Al1 Cl4 Hg2 In1 (Cm, monoclinic); GGA-PBEsol; incompressibility 10 GPa
Ga3 Ni1 Zr2 (R-3m, rhombohedral); PET-OMat-S (machine-learned potential); incompressibility 121 GPa
Fe3 Rh1 Ta4 (P4/mmm, tetragonal); r²SCAN; incompressibility 220 GPa
RbScTe2 (P63/mmc); r²SCAN; incompressibility 32 GPa
Ba1 F1 Rb1 Te1 (P4/nmm, tetragonal); PET-MAD-S 1.6+D3(BJ) (machine-learned potential); incompressibility 28 GPa
Al1 As1 Se1 (P2_1/m, monoclinic); MACE-MPA-0+D3(BJ) (machine-learned potential); incompressibility 26 GPa
Al1 Cu1 Pt1 (Imma, orthorhombic); MACE-MPA-0 (machine-learned potential); incompressibility 170 GPa
C4Cl4S3 (P-1); r2SCAN+D3(BJ); incompressibility 11 GPa
Fe3CoPdIr (P3m1); PET-OMat-S (machine-learned potential); incompressibility 168 GPa
Pb1 S4 Te1 (P2/m, monoclinic); r2SCAN+D3(BJ); incompressibility 32 GPa
Al4 Ca1 Pd2 Si2 Sr1 (C2, monoclinic); PET-OMAD-S (machine-learned potential); incompressibility 82 GPa
As2 Li1 Sr1 Zn1 (I-4m2, tetragonal); PET-MAD-S 1.6 (machine-learned potential); incompressibility 52 GPa
RbPbBi (P63mc); LDA; incompressibility 24 GPa
C1 O1 Se1 (R3m, rhombohedral), in the COS lattice; rVV10; incompressibility 17 GPa
Co4 Ir2 Ni1 Rh1 (P4/mmm, tetragonal); r²SCAN (remark: doubtful); incompressibility 231 GPa
Cu1 Mg4 Pd3 (Cmcm, orthorhombic); PET-MAD-S 1.6 (machine-learned potential); incompressibility 86 GPa
Co1 Fe3 Ni1 Pt1 (P4mm, tetragonal); EAM (force field) (remark: doubtful: it relaxed to a cell whose proportions differ from the given one's by over 8%); incompressibility 194 GPa
Ge4 Sc1 Ti1 Zr4 (P4/m, tetragonal); r²SCAN; incompressibility 127 GPa
As1 In4 N2 Sb1 (Pmm2, orthorhombic); HSE; incompressibility 80 GPa
Ba2 Mg1 Mn1 O6 (Fm-3m, cubic); CHGNet 0.3.0 (machine-learned potential); incompressibility 104 GPa
V4 W1 (R-3m, rhombohedral); PET-OMat-S (machine-learned potential); incompressibility 189 GPa
As2 Ga2 In1 Sb1 (P3m1, trigonal); r²SCAN (remark: doubtful: differences from other cells or methods may come from unequal k-meshes, smearings or other settings); incompressibility 58 GPa
Mg1 O6 Ta2 (C2/m, monoclinic); CHGNet 0.3.0+D3(BJ) (machine-learned potential); incompressibility 114 GPa [observed: Mg1 O6 Ta2 (P42/mnm): bulk modulus = 205.8 GPa (powder, high-pressure synchrotron X-ray diffraction)]
Al4 Pt2 Ti1 (R-3m, rhombohedral); SevenNet-l3i5 (machine-learned potential); incompressibility 142 GPa